How well do first-principles methods describe Hf3Nb2Ga3 (P63/mcm)?

Lattice constant c. Calculations give 5.341 Å with DFT (LDA). Experiment gives 5.447 Å (diffraction).

Lattice constant a. Calculations give 7.777 Å with DFT (LDA). Measurements give 7.879 Å (diffraction).

Volume. Calculations give 18.7 Å³/atom with PET-OMat-S (machine-learned potential), 18.36 Å³/atom with DFT-r2SCAN, 17.49 Å³/atom with DFT (LDA) and 18.62 Å³/atom with DFT-PBE. Experiment gives 18.30 Å³/atom (diffraction).